Computed values

Task: estimate the MN12-SX result for Al2HfRu [F-43m] (on the lattice of TiRuAl2).
Answer: calculated band gap 0.72 eV

Task: estimate the DD-RSH-CAM result for Ca2ClH3 [P-3m1].
Answer: calculated band gap 3.49 eV

Task: estimate the HSE06 result for BaNbO6ScSr [Cm].
Answer: calculated band gap 4.40 eV

Q: What does HSE06 give for Al3BN2P2 [P-4m2]?
A: The calculated band gap is 1.13 eV.

Task: estimate the DD-r²SCANH+SOC result for AuLuS3Sr [Cmcm].
Answer: calculated band gap 2.95 eV

Q: What does r2SCAN give for Sc2Ru3Ga [Cmmm]?
A: The calculated band gap is 0.00 eV.

Task: estimate the r2SCAN result for CdS (cadmium sulphide) [R3m] (+2.25% biaxial strain in the (0001) plane).
Answer: calculated band gap 1.51 eV
Measurements on unstrained CdS (hexagonal (greenockite)) find a band gap of 2.42 eV (direct).

Q: What does HSE12s give for Ni2CuIn [P4/mmm] (on the lattice of Pd2CuIn)?
A: The calculated band gap is 0.00 eV.

Task: estimate the HSE06 result for Co2Ti3Zn [P4/mmm].
Answer: calculated band gap 0.00 eV

Q: What does HSE06 give for SrZnO2 (strontium zinc oxide) [R-3m] (-2.4% biaxial strain in the (0001) plane)?
A: The calculated band gap is 3.84 eV.
When SrZnO2 (Pnma) is measured, the band gap is 3.95 eV (nanostructure, optical absorption edge).

Task: estimate the PBEsol result for cubic potassium hexafluorogermanate.
Answer: calculated band gap 6.14 eV

Q: What does r²SCANh give for Cl6Cs2IrNa [Fm-3m] (-0.8% uniaxial strain along [110])?
A: The calculated band gap is 2.82 eV.